tetragonal Cu2TlTe2 (I4/mmm) / PBEsol / ρ: 8.287 g/cm3 / mean nearest-neighbour distance: 2.778 Å / lattice constant a: 3.916 Å / cell parameter along the c axis: 15.33 Å / mean distance d_avg of the 4 nearest atoms from the Te site: 2.601 Å [experiment: c = 15.21 Å (single crystal, single-crystal X-ray diffraction)]
trigonal Pb5Si3 (P3m1), under 2 GPa / PBE / ρ: 8.183 g/cm3 / mean nearest-neighbour distance: 2.780 Å / average first-shell bond length around the Pb site: 3.306 Å
monoclinic Li2CeYSe4 (C2/m) / PBEsol / ρ: 5.044 g/cm3 / mean nearest-neighbour distance: 2.781 Å / lattice constant a: 12.95 Å / b lattice parameter: 4.078 Å / cell parameter along the c axis: 7.081 Å / conventional unit cell angle β: 100.4 deg
Ga2AlNAs2 (Pm) / r²SCAN / ρ: 5.026 g/cm3 / mean nearest-neighbour distance: 2.161 Å / lattice constant a: 6.471 Å / b lattice parameter: 3.712 Å / cell parameter along the c axis: 9.086 Å / conventional unit cell angle β: 90.80 deg
monoclinic HfVS4 (P21/m) / PBEsol / ρ: 5.675 g/cm3 / mean nearest-neighbour distance: 2.435 Å / lattice constant a: 6.750 Å / b lattice parameter: 3.553 Å / cell parameter along the c axis: 9.069 Å / conventional unit cell angle β: 105.8 deg
tetragonal CdSnO2 (P4/nmm) / rVV10 / ρ: 6.383 g/cm3 / mean nearest-neighbour distance: 2.262 Å / lattice constant a: 4.105 Å / cell parameter along the c axis: 8.125 Å / mean distance d_avg of the 4 nearest atoms from the Cd site: 2.243 Å
B2 CdAu (Pm-3m) / PBEsol / ρ: 14.01 g/cm3 / mean nearest-neighbour distance: 2.877 Å / lattice constant a: 3.322 Å / mean distance d_avg of the 8 nearest atoms from the Cd site: 2.877 Å [experiment: a = 3.34 Å (CsCl type); CdAu (trigonal, P31m): density = 14.02 g/cm³ (298 K, X-ray density, X-ray diffraction)]
α-PbF2 (Pnma) / PBEsol / ρ: 8.581 g/cm3 / mean nearest-neighbour distance: 2.424 Å / lattice constant a: 6.408 Å / b lattice parameter: 3.864 Å / cell parameter along the c axis: 7.666 Å / average first-shell bond length around the F site: 2.527 Å [experiment: density = 8.37 g/cm³ (α, PbCl2 type, X-ray), a = 6.44, b = 3.899, c = 7.651 Å (diffraction, on the paper's own axes)]
hexagonal Bi2GaInSe6 (P-6m2) / PBEsol / ρ: 6.362 g/cm3 / mean nearest-neighbour distance: 2.673 Å / lattice constant a: 4.453 Å / cell parameter along the c axis: 16.36 Å / average first-shell bond length around the Se site: 2.734 Å
monoclinic TlAu7O4 (C2/m) / PBE / ρ: 11.55 g/cm3 / mean nearest-neighbour distance: 2.104 Å / lattice constant a: 7.091 Å / b lattice parameter: 6.655 Å / cell parameter along the c axis: 10.18 Å / conventional unit cell angle β: 99.67 deg
tetragonal BaPbHf2O6 (P4/mmm) / r²SCAN / ρ: 9.232 g/cm3 / mean nearest-neighbour distance: 2.244 Å / lattice constant a: 4.156 Å / cell parameter along the c axis: 8.306 Å / mean distance d_avg of the 6 nearest atoms from the Hf site: 2.077 Å
wurtzite SiC, wurtzite starting geometry / PBE / ρ: 3.155 g/cm3 / mean nearest-neighbour distance: 1.896 Å / lattice constant a: 3.097 Å / cell parameter along the c axis: 5.083 Å / shortest interatomic distance involving Si: 1.896 Å [experiment: density = 3.18 g/cm³ (α (2H), single crystal, whiskers), a = 3.081, c = 5.039 Å (α, wurtzite)]